Calculated properties

r2SCAN meta-GGA gives the scheelite-type yttrium orthovanadate(101) surface (film thickness 4.6 Å) an electron affinity (EA) of 3.36 eV. r2SCAN+D3(BJ) predicts that Ta2Te3 (P2_1/m, monoclinic) has a cell volume per atom of 26.0 Å^3/atom. Experiment gives Ta2Te3 (C2/m) a volume of 25.83 Å³/atom (diffraction). HSE03 gives the MnCo3B2(110) surface (Fmm2, orthorhombic) (film thickness 3.6 Å) a workfunction of 3.99 eV. HISS predicts that the silver chloride(110) surface (P4_2/mnm, tetragonal) (film thickness 17.5 Å) (remark: doubtful: it includes the strain energy of another functional's geometry) has a surface energy γ of 0.28 J/m2. r2SCAN+SOC predicts that Sc2PBi (P63/mmc) (remark: doubtful: it includes the strain energy of another functional's geometry) has a formation energy from the elements of -1.25 eV per atom. AM05 gives the orthorhombic bismuth trifluoride(100) surface (film thickness 6.5 Å) (remark: doubtful: it includes the strain energy of another functional's geometry) a surface energy γ of 0.68 J/m2. DFT (PBEsol) gives Nb2FePd (P4/mmm, tetragonal) a density of electronic states g(E) within roughly 0.4 eV on either side of the Fermi level of 0.907 states/eV per atom. PET-OMat-S (machine-learned potential) gives Sc2Pt10SiGe (I4/mmm) a transverse sound velocity v_t of the polycrystalline aggregate of 2.212 km/s and a Debye temperature from elastic wave velocities of 291.4 K. DFT (PBEsol) gives a Ga-for-Cu substitution in copper zinc silicon selenide (Pmn2_1, orthorhombic) (substitution level 1/8) a calculated largest energy gap near the Fermi level of 0.755 eV and a calculated ε(lowest unoccupied) − ε(highest occupied) of 0.755 eV. In the lab, undoped Cu2ZnSiSe4 (wurtz-stannite, Pmn21) shows a band gap of 2.2 eV (indirect, E parallel to c, extrapolated to 0 K). r2SCAN meta-GGA predicts that a neutral Cd-site vacancy (site 3 of 3) in CuCd6InO8 (P-42m, tetragonal) (cell size N_atoms = 32) has a density of electronic states g(E) within roughly 0.4 eV on either side of the Fermi level of 0.138 states/eV per atom, a spin polarization near E_F of -68.89 %, a M_tot per cell of 2.138 μ_B and a maximum local spin moment of 0.648 μ_B. r2SCAN meta-GGA predicts that the (001) surface of SrLa2SnO6 (P21/c) (9.0 Å film) has an electron affinity (EA) of 2.75 eV. DFT (PBEsol) predicts that CaPtGa2 (Cmcm) has a density of electronic states g(E) within roughly 0.2 eV on either side of the Fermi level of 0.429 states/eV per atom. DFT (PBEsol) gives CaCu2Zn2 (I4/mmm, tetragonal) a density of electronic states g(E) within roughly 0.2 eV on either side of the Fermi level of 0.465 states/eV per atom, a G_H of 14.03 GPa, a VRH-averaged elastic modulus E of 39.58 GPa, a C11 of 104.2 GPa, a C12 of 39.00 GPa and a C13 of 73.29 GPa. HSE06 hybrid DFT gives the V8Co(110) surface (I4/mmm, tetragonal) (film thickness 18.5 Å) a workfunction of 5.04 eV. HSE06 hybrid DFT predicts that TaNiGa (F-43m, cubic) has a calculated largest energy gap near the Fermi level of 0.482 eV and a calculated ε(lowest unoccupied) − ε(highest occupied) of 0.482 eV. HSE06 hybrid DFT predicts that the SrPdCuGe2(100) surface (I-4m2, tetragonal) (film thickness 8.6 Å) (remark: doubtful: it includes the strain energy of another functional's geometry) has a surface energy γ of 1.00 J/m2. HSE06 hybrid DFT predicts that a neutral Au-site vacancy (12-fold site) in CaAu10Cu2 (P-1, triclinic) (26-site supercell, all Δμ = 0 relative to the elemental phases) (remark: doubtful: it includes the strain energy of another functional's geometry) has a formation energy of 0.92 eV. PET-OMAD-S (machine-learned potential) predicts that the TiNbMo(11-20) surface (P3m1, trigonal) (film thickness 4.5 Å) has a surface energy γ of 2.27 J/m2. BEEF-vdW gives a neutral Ga-site vacancy (site 1 of 3) in Sr2PtZn3Ga4 (P-4m2, tetragonal) (cell size N_atoms = 30) a density of electronic states g(E) within roughly 0.4 eV on either side of the Fermi level of 0.448 states/eV per atom. DFT-LDA predicts that a freestanding sheet of NiS6F2 (C2/m, monoclinic) (1L) (remark: not the ground state) has an electron affinity (EA) of 5.42 eV. DFT (PBEsol) predicts that RuNi2Cu (P-6m2, hexagonal) (remark: without LO-TO splitting) has an ω_max(Γ) of 289 cm⁻¹. DFT (PBEsol) gives the HfRhAl(001) surface (Pnma, orthorhombic) (film thickness 11.2 Å) a workfunction of 3.96 eV. r2SCAN meta-GGA predicts that a K-for-Ba substitution in BaP3 (P2_1/c, monoclinic) (substitution level 1/8) has a substitution energy E_sub of 2.32 eV. SevenNet-l3i5 (machine-learned potential) gives Cr substituting for Mn in Mn2Pd4SnSb (R-3m) (1 in 8) a substitution energy E_sub of 0.38 eV. DFT (PBEsol) predicts that Hf2TiVO8 (Imm2) has a formation energy from the elements of -3.06 eV per atom. vdW-DF3-opt2 gives CaNiRuGe2 (I-4m2, tetragonal) a density of electronic states g(E) within roughly 0.2 eV on either side of the Fermi level of 0.380 states/eV per atom. r2SCAN meta-GGA gives NdSF (P4/nmm, tetragonal) (remark: doubtful: the cell isn't fully relaxed) a maximum local spin moment of 2.976 μ_B. DFT (PBEsol) gives a (101)-cut slab of Pt4Au (thickness ≈ 10 Å, indexed as {531} in the underlying cubic cell, Ni substituted for the outermost Pt) a mean nearest-neighbour distance of 2.562 angstrom, a thickness t measured between outermost atomic centres of 8.384 angstrom and a minimum distance d_min from a substitution site to any atom in the rest of the slab of 2.429 angstrom. optB88-vdW predicts that the Sr2PtAl(11-20) surface (R3m, rhombohedral) (film thickness 4.3 Å) (remark: doubtful) has a density of electronic states g(E) within roughly 0.2 eV on either side of the Fermi level of 0.616 states/eV per atom. r2SCAN meta-GGA gives the MgLa4Cu(101) surface (P4/mmm, tetragonal) (film thickness 10.6 Å) a density of electronic states g(E) within roughly 0.2 eV on either side of the Fermi level of 1.155 states/eV per atom. MACE-MPA-0 (machine-learned potential) gives MnNiFe6Co6 (Amm2, orthorhombic) a formation energy from the elements of 0.01 eV per atom. r2SCAN meta-GGA gives the Hf3Rh2NiGa3(10-10) surface (P-62m, hexagonal) (film thickness 12.3 Å) a density of electronic states g(E) within roughly 0.2 eV on either side of the Fermi level of 0.534 states/eV per atom.